DFT results

hybrid DFT (HSE06) predicts that Pt9Ge5As (Cmcm, orthorhombic) (distant pair) has a density of states within about 0.4 eV of the Fermi energy of 0.296 states/eV per atom. hybrid DFT (HSE06) predicts that TaNbW2 (P4/mmm, tetragonal) has a density of states within about 0.4 eV of the Fermi energy of 0.660 states/eV per atom. DFT (LDA) gives MgZrPdCu (F-43m, cubic) a density of states within about 0.4 eV of the Fermi energy of 0.671 states/eV per atom. hybrid DFT (HSE06) predicts that V_{Ag} (q = 0) in AgAuSn (F-43m, cubic) (24-atom simulation cell) has a density of states within about 0.4 eV of the Fermi energy of 0.349 states/eV per atom. hybrid DFT (HSE06) gives V_{Zr} (q = 0) (next to 6 N) in Zr8In2C3N3 (P-3m1, trigonal) (48-atom simulation cell) a density of states within about 0.4 eV of the Fermi energy of 0.253 states/eV per atom. DFT (r2SCAN) predicts that Au2Zn3 (P-3m1, trigonal) has a density of states within about 0.4 eV of the Fermi energy of 0.321 states/eV per atom. DFT (PBEsol) gives La_{Ti} in alpha-Ti (site fraction 1/36) a density of states within about 0.4 eV of the Fermi energy of 1.325 states/eV per atom. r2SCAN+rVV10 predicts that a neutral Zr-on-Zn antisite in Zr3PdZn2 (P4/mmm) (24-atom cell) has a density of states within about 0.4 eV of the Fermi energy of 0.786 states/eV per atom. hybrid DFT (HSE06) gives Sn_{i} (q = 0) in Sn2Ge5C (Pm, monoclinic) (32-atom simulation cell) a density of states within about 0.4 eV of the Fermi energy of 0.148 states/eV per atom. SCAN predicts that V_{Au} (q = 0) in CoAuAgSn2 (P3m1, trigonal) (30-atom simulation cell) (remark: doubtful) has a density of states within about 0.4 eV of the Fermi energy of 0.431 states/eV per atom, a spin polarization around the Fermi energy of -18.09 %, a total magnetization of the cell of 2.459 μB and a highest spin magnetic moment among all atomic sites of 0.802 μB. DFT (r2SCAN) gives Mo_{Nb} (site 3 of 3) in Nb5V (C2/m, monoclinic) (site fraction 1/20) a density of states within about 0.4 eV of the Fermi energy of 1.336 states/eV per atom. HSE03 predicts that Sr4Ag (R-3m, rhombohedral) has a density of states within about 0.4 eV of the Fermi energy of 0.954 states/eV per atom. DFT (PBEsol) gives C_{i} (q = 0) in LaAu2AgAl2 (P-3m1, trigonal) (24-atom simulation cell) (remark: doubtful: it relaxed to a cell whose proportions differ from the given one's by over 8%) a density of states within about 0.4 eV of the Fermi energy of 0.426 states/eV per atom. TM predicts that Hf2ZrCrN4 (Pmmm, orthorhombic) has a density of states within about 0.4 eV of the Fermi energy of 0.345 states/eV per atom, a spin polarization around the Fermi energy of 5.96 % and a highest spin magnetic moment among all atomic sites of 2.618 μB. optB88-vdW predicts that Ruddlesden-Popper Sr3Fe2O7 has a density of states within about 0.4 eV of the Fermi energy of 0.279 states/eV per atom, a spin polarization around the Fermi energy of -38.67 % and a highest spin magnetic moment among all atomic sites of 2.605 μB. Experiment gives it an ordered moment of 3.58 μB (for Fe, give or take 0.11, the in-plane moment of an elliptical helix, smaller along c, at 10 K, by neutron diffraction, on a single crystal). hybrid DFT (HSE06) predicts that Al_{Ag} (q = 0) (site 3 of 3) in Sr2Ag4In3Al (P-4m2, tetragonal) (30-atom simulation cell) has a density of states within about 0.4 eV of the Fermi energy of 0.420 states/eV per atom. DFT (r2SCAN) gives V_{P} (q = 0) in Hf3P (Cmcm, orthorhombic) (24-atom simulation cell) a density of states within about 0.4 eV of the Fermi energy of 0.645 states/eV per atom. HISS gives a neutral Co vacancy in Ta4FeCo (I422) (24-atom cell) a density of states within about 0.4 eV of the Fermi energy of 0.687 states/eV per atom. DFT (PBEsol) predicts that La substituting for Y in Ca2YAu3 (C2/m) (1 in 4) has a density of states within about 0.4 eV of the Fermi energy of 0.596 states/eV per atom. BLYP gives Hf3CoNi2Al3 (P-62m) a density of states within about 0.4 eV of the Fermi energy of 0.688 states/eV per atom. hybrid DFT (HSE06) gives Ge_{As} in MnPd5As (P4/mmm, tetragonal) (site fraction 1/4) a density of states within about 0.4 eV of the Fermi energy of 0.243 states/eV per atom, a spin polarization around the Fermi energy of 16.76 %, a total magnetization of the cell of 18.62 μB and a highest spin magnetic moment among all atomic sites of 4.531 μB. DFT (LDA) gives Nb substituting for Ta (site 3 of 3) in Ta3WO6 (R3) (1 in 12) (remark: doubtful: the cells may differ in a second way, such as a distortion that only some of them made, so their differences needn't come from the stated change) a density of states within about 0.4 eV of the Fermi energy of 0.351 states/eV per atom. hybrid DFT (HSE06) gives V_{Co} (q = 0) in HfCoAl2 (P4/mmm, tetragonal) (32-atom simulation cell) a density of states within about 0.4 eV of the Fermi energy of 0.364 states/eV per atom, a spin polarization around the Fermi energy of -15.38 % and a highest spin magnetic moment among all atomic sites of 1.415 μB. r2SCAN+SOC gives Y4TeSe2 (R-3m, rhombohedral) a density of states within about 0.4 eV of the Fermi energy of 0.570 states/eV per atom.